Calculated properties

At the HSE06 hybrid DFT level, the N_{C} defect in CGe₂Si₇ [No. 44] (site fraction 1/5) shows a calculated occupied-unoccupied gap of 0.000 eV.

According to HSE06 hybrid DFT, the Au_{Hg} defect (next to 2 Se and 2 Te) in Hg₃SeTe₂ [No. 44] (site fraction 1/15) has a calculated occupied-unoccupied gap of 0.000 eV.

At the r²SCAN+rVV10 level, the Ge_{Sn} defect (9-fold site) in Ga₂Sn₃Sr₃ [No. 11] (site fraction 1/12) shows a calculated occupied-unoccupied gap of 0.000 eV.

At the DSH level, FeSb₄ [No. 20] shows a calculated occupied-unoccupied gap of 0.177 eV.

At the r2SCAN meta-GGA level, the neutral V_{Br} defect in Br₆CrCs₂K [No. 225] (30-site supercell) shows a calculated occupied-unoccupied gap of 0.147 eV.

According to DFT (PBEsol), the Bi_{Se} defect in BeSeTeZn [No. 160] (site fraction 1/7) (remark: doubtful) has a calculated occupied-unoccupied gap of 0.000 eV.

At the HISS level, the Y_{Bi} defect (6-fold site) in pilsenite (Bi₄Te₃) (site fraction 1/16) shows a calculated occupied-unoccupied gap of 0.126 eV.

According to DFT (PBEsol), Al₃As₅In₃Sb [No. 156] has a calculated occupied-unoccupied gap of 0.167 eV.

At the r²SCAN+D3(BJ) level, the neutral Sb_{Ga} defect (site 1 of 6) in AsGa₆P₄Sb [No. 6] (24-site supercell) shows a calculated occupied-unoccupied gap of 0.000 eV.

At the HSE06 hybrid DFT level, the Pd_{Mg} defect in akimotoite (magnesium metasilicate) (site fraction 1/8) shows a calculated occupied-unoccupied gap of 3.473 eV, a total spin magnetic moment of the cell of 2 Bohr magnetons and a maximum spin magnetic moment on a single atom of 1.397 Bohr magnetons.

At the r2SCAN meta-GGA level, a neutral As interstitial in In6NPAs4 [Pm] (24-atom cell) shows a calculated occupied-unoccupied gap of 0.000 eV.

According to DFT-LDA, AlAs₅Ga₅Sb [No. 6] has a calculated occupied-unoccupied gap of 0.088 eV.

According to WC, the Sb_{Ge} defect (site 1 of 2) in Ge₂NbO₈Y [No. 119] (site fraction 1/6) has a calculated occupied-unoccupied gap of 0.000 eV.

At the r²SCANh level, C substituting for O (site 3 of 4) in LaTaO4 [Cmc21] (1 in 16) shows a calculated occupied-unoccupied gap of 1.909 eV, a total spin magnetic moment of the cell of 2 Bohr magnetons and a maximum spin magnetic moment on a single atom of 1.102 Bohr magnetons.

In the lab, Pt2Si2U (tetragonal CaBe2Ge2-type, P4/nmm) shows an ordered moment of 1.93 μB (single crystal, for U, 2.3 K, unpolarized neutron diffraction). According to HSE06 hybrid DFT, Pt₂Si₂U [No. 69] has a calculated occupied-unoccupied gap of 0.000 eV and a maximum spin magnetic moment on a single atom of 1.991 Bohr magnetons.

At the HSE06 hybrid DFT level, the neutral V_{Ge} defect (site 6 of 8) in Ge₂PdPtTi₂ [No. 6] (48-site supercell) shows a calculated occupied-unoccupied gap of 0.197 eV.

At the SG4 level, the C_{N} defect (site 1 of 2) in AlGa₅N₂P₄ [No. 8] (site fraction 1/6) shows a calculated occupied-unoccupied gap of 0.000 eV.

According to SCAN+rVV10, the neutral V_{Ta} defect in AlFe₂Ta [No. 123] (32-site supercell) has a calculated occupied-unoccupied gap of 0.000 eV.

At the r2SCAN meta-GGA level, the neutral Liᵢ defect in Ba₂Cu₂S₅U [No. 12] (30-site supercell) shows a calculated occupied-unoccupied gap of 0.000 eV.

At the HISS level, the P_{S} defect in K₂O₃SW [No. 2] (site fraction 1/4) shows a calculated occupied-unoccupied gap of 2.044 eV, a total spin magnetic moment of the cell of 1 Bohr magnetons and a maximum spin magnetic moment on a single atom of 0.455 Bohr magnetons.

According to HSE06 hybrid DFT, the neutral V_{N} defect (next to 2 Ga and 2 In) in Ga₃InN₄ [No. 25] (32-site supercell) has a calculated occupied-unoccupied gap of 0.023 eV and a maximum spin magnetic moment on a single atom of 0.053 Bohr magnetons.

According to HSE06 hybrid DFT, a neutral Si vacancy (site 1 of 2) in SnSiGe2 [C222] (24-atom cell) has a calculated occupied-unoccupied gap of 0.000 eV.

According to DFT-LDA, In8BiAs9 [R3m] (far pair) has a calculated occupied-unoccupied gap of 0.000 eV.

At the mBEEF level, Al₂In₂PSb₃ [No. 6] shows a calculated occupied-unoccupied gap of 0.036 eV.

At the DD-RSH-CAM level, the P_{O} defect (site 2 of 2) in B₂K₃O₆Y [No. 58] (site fraction 1/24) shows a calculated occupied-unoccupied gap of 4.217 eV, a total spin magnetic moment of the cell of 1 Bohr magnetons and a maximum spin magnetic moment on a single atom of 0.296 Bohr magnetons.

At the DFT (PBEsol) level, Mn substituting for In (6-fold site) in brownmillerite Sr2In2O5 [Ima2] (1 in 8) shows a calculated occupied-unoccupied gap of 0.244 eV.

At the SCAN0 level, the Mg_{Ti} defect in LiNbO3-type zinc metatitanate [No. 161] (12.5% Mg doping) (remark: doubtful: the k-mesh, or the interpolation on it, may be too coarse) shows a calculated occupied-unoccupied gap of 0.000 eV.

According to HSE06 hybrid DFT, the Lu_{Cr} defect in hexagonal chromium disilicide (site fraction 1/9) has a calculated occupied-unoccupied gap of 0.000 eV.

At the optB86b-vdW level, HfS₃TeZr [No. 10] shows a calculated occupied-unoccupied gap of 0.000 eV.

According to HSE06 hybrid DFT, a neutral Cl interstitial in TlHgInCl6 [P312] (27-atom cell) has a calculated occupied-unoccupied gap of 1.976 eV, a total spin magnetic moment of the cell of 1 Bohr magnetons and a maximum spin magnetic moment on a single atom of 0.545 Bohr magnetons.

According to HSE06 hybrid DFT, the Ti_{La} defect in rhombohedral lanthanum aluminum oxide (site fraction 1/8) has a calculated occupied-unoccupied gap of 2.997 eV, a total spin magnetic moment of the cell of 1 Bohr magnetons and a maximum spin magnetic moment on a single atom of 0.909 Bohr magnetons.

At the HSE06 hybrid DFT level, the C_{Ge} defect (site 2 of 4) in Ge₃Si₂Sn [No. 115] (site fraction 1/12) shows a calculated occupied-unoccupied gap of 0.155 eV.